DFT results

Crystal  Space group  Case  Method  Remark  Result  lab value
BaNi2Si2  Cmcm  partner: Cu(111), face: (0 0 1)  DFT (r2SCAN)  -  r2SCAN work of adhesion to Cu(111) 0.81 J/m^2; r2SCAN wetting ratio with Cu(111) 0.26; γ<sub>int</sub> with Cu(111) (r2SCAN) 1.61 J/m^2  -
film of GaGeTe (0001) on rhombohedral Al<sub>2</sub>O<sub>3</sub> (0001)  -  -  r²SCAN+rVV10 with HSE06 band edges  -  valence band offset of GaGeTe with respect to Al<sub>2</sub>O<sub>3</sub> 2.62 eV; conduction band offset of GaGeTe with respect to Al<sub>2</sub>O<sub>3</sub> -4.77 eV  -
monolayer MoSe2 on NbS2  -  -  r²SCAN+rVV10 with HSE06 band edges  this method failed a lab check: a barrier's change between two contacts, against spectra  Schottky barrier height for electrons 1.75 eV; Schottky barrier height for holes 0.0510 eV  -
indium(II) sulfide  Pnnm, No. 58  -  hybrid DFT (HSE06)  -  computed E<sub>gap</sub> 2.2 eV  band gap = 2.11 eV (orthorhombic, single crystal, 10 K, optical absorption)
ferroelectric orthorhombic HfO<sub>2</sub> (100) covered by CsH (100)  -  -  r²SCAN+rVV10  -  work of separation (WoS) 0.603 J/m^2; shortest interatomic distance across the interface 2.03 angstrom; interfacial dipole shift -1.74 eV  -
Ca<sub>3</sub>PN (100) covered by TiAl (101), coincidence cell 3  -  -  r²SCAN+rVV10  -  shortest interatomic distance across the interface 1.83 angstrom; interfacial dipole shift 2.39 eV  -
lithium azide  C2/m, No. 12  -  r²SCAN+rVV10  -  cell volume per atom 10 Å³/atom  -
InAs0.6875P0.3125/AlAs0.3125P0.1875Sb0.5 on InP(110)  -  -  HSE06 with spin–orbit coupling  -  conduction band offset of AlAs<sub>0.3125</sub>P<sub>0.1875</sub>Sb<sub>0.5</sub> with respect to InAs<sub>0.6875</sub>P<sub>0.3125</sub> 0.773 eV; valence band offset of InAs<sub>0.6875</sub>P<sub>0.3125</sub> with respect to AlAs<sub>0.3125</sub>P<sub>0.1875</sub>Sb<sub>0.5</sub> 0.0969 eV; computed band gap E<sub>g</sub> of InAs<sub>0.6875</sub>P<sub>0.3125</sub> 0.660 eV; computed band gap E<sub>g</sub> of AlAs<sub>0.3125</sub>P<sub>0.1875</sub>Sb<sub>0.5</sub> 1.53 eV  -
Nb (110) coating on SrF<sub>2</sub> (110)  -  -  r²SCAN+rVV10 with HSE06 band edges  -  Schottky barrier height for electrons 2.71 eV  -
film of ScNbO<sub>4</sub> (110) on MgSiN<sub>2</sub> (010), coincidence cell 2  -  -  r²SCAN+rVV10 with HSE06 band edges  -  valence band offset of ScNbO<sub>4</sub> with respect to MgSiN<sub>2</sub> -2.17 eV; conduction band offset of ScNbO<sub>4</sub> with respect to MgSiN<sub>2</sub> -2.62 eV  -
Si/SiGe (96.875% Ge) heterojunction, (001) orientation, at the in-plane lattice constant of Si  -  -  HSE06 with spin–orbit coupling  -  conduction band offset of Si<sub>0.03125</sub>Ge<sub>0.96875</sub> with respect to Si 0.375 eV; valence band offset of Si with respect to Si<sub>0.03125</sub>Ge<sub>0.96875</sub> -1.02 eV; computed band gap E<sub>g</sub> of Si 1.12 eV; computed band gap E<sub>g</sub> of Si<sub>0.03125</sub>Ge<sub>0.96875</sub> 0.483 eV  -
graphite contact to ML WSSe (S side down)  -  -  r²SCAN+rVV10  -  unrelaxed work of adhesion 0.329 J/m^2; interlayer distance 3.44 angstrom; contact work function 4.31 eV; sheet-induced vacuum level shift -0.511 eV  -
Ca<sub>3</sub>AlAs<sub>3</sub>  Pnma, No. 62  -  hybrid DFT (HSE06)  -  HSE06 hole complexity factor 0.8; minimum effective mass of holes over all directions at the HSE06 level 0.43 m_0; largest eigenvalue of the HSE06 hole effective mass tensor 1.17 m_0; smallest HSE06-calculated vertical energy distance from the hole band to the next band near the VB edge 0.12 eV; assured HSE06 complexity factor for holes 0.8; assured m*<sub>DOS</sub>,h (HSE06) 0.52 m_0  -
AlF<sub>3</sub> (01-12) covered by YB<sub>2</sub> (10-11)  -  -  r²SCAN+rVV10  -  shortest interatomic distance across the interface 2.13 angstrom; interfacial dipole shift -1.63 eV  -
Ti (0001) contact to ML GeSe  -  -  r²SCAN+rVV10 with HSE06 band edges  the sheet didn't stay whole; this method failed a lab check: a barrier's change between two contacts, against spectra  Schottky barrier height for electrons 1.13 eV; Schottky barrier height for holes 0.743 eV  -
P63/mmc InSe(0001) on Fm-3m BaTe(100)  -  -  r²SCAN+rVV10  -  work of separation (WoS) 0.294 J/m^2; shortest interatomic distance across the interface 3.69 angstrom; interfacial dipole shift 0.328 eV  -
InAsP (87.5% P)/InP heterojunction, (110) orientation, at the in-plane lattice constant of InP  -  -  HSE06 with spin–orbit coupling  -  conduction band offset of InP with respect to InAs<sub>0.125</sub>P<sub>0.875</sub> 0.0348 eV; valence band offset of InAs<sub>0.125</sub>P<sub>0.875</sub> with respect to InP 0.105 eV; computed band gap E<sub>g</sub> of InAs<sub>0.125</sub>P<sub>0.875</sub> 1.24 eV; computed band gap E<sub>g</sub> of InP 1.38 eV  -
pyrochlore lanthanum hafnium oxide  -  -  r²SCAN+rVV10  -  adhesion energy per unit area on Al(111) calculated with r2SCAN+rVV10 1.00 J/m^2; r2SCAN+rVV10 wetting ratio with Al(111) 0.458  -
KTa0.5Nb0.5O3/Y0.5Bi0.5ScO3 on KTa0.5Nb0.5O3(001)  -  -  a dielectric-dependent hybrid with spin–orbit coupling  -  valence band offset of KTa<sub>0.5</sub>Nb<sub>0.5</sub>O<sub>3</sub> with respect to Y<sub>0.5</sub>Bi<sub>0.5</sub>ScO<sub>3</sub> -0.806 eV; computed band gap E<sub>g</sub> of KTa<sub>0.5</sub>Nb<sub>0.5</sub>O<sub>3</sub> 3.29 eV; computed band gap E<sub>g</sub> of Y<sub>0.5</sub>Bi<sub>0.5</sub>ScO<sub>3</sub> 4.20 eV  -
Rh<sub>2</sub>P (111)/YF<sub>3</sub> (101)  -  -  r²SCAN+rVV10 with HSE06 band edges  this method failed a lab check: a barrier's change between two metals on one substrate  Schottky barrier height for electrons 3.65 eV; Schottky barrier height for holes 6.67 eV  -
film of polar orthorhombic ZrO<sub>2</sub> (110) on Bi<sub>12</sub>GeO<sub>20</sub> (110)  -  -  r²SCAN+rVV10 with HSE06 band edges  -  valence band offset of ZrO<sub>2</sub> with respect to Bi<sub>12</sub>GeO<sub>20</sub> -0.429 eV; conduction band offset of ZrO<sub>2</sub> with respect to Bi<sub>12</sub>GeO<sub>20</sub> 1.70 eV  -
In(101) on YOF(0001) (rhombohedral oxyfluoride structure)  -  -  r²SCAN+rVV10  this method failed a lab check: a work of adhesion's change between two substrates  interfacial cleavage energy 0.320 J/m^2; W<sub>adh</sub> (upper limit 2 × metal surface energy) 0.319 J/m^2; θ<sub>c</sub> 112 °  -
cubic barium plutonate  -  -  DFT (r2SCAN)  -  largest site-resolved magnetic moment 3.60 Bohr magnetons; spontaneous magnetization 0.00 T; energy gain of the FM state over the most stable alternative spin configuration -39 meV per magnetic atom  -
SrAl2O4  P21  -  r²SCAN+rVV10  -  magnetization M 0.0 μ_B/atom  -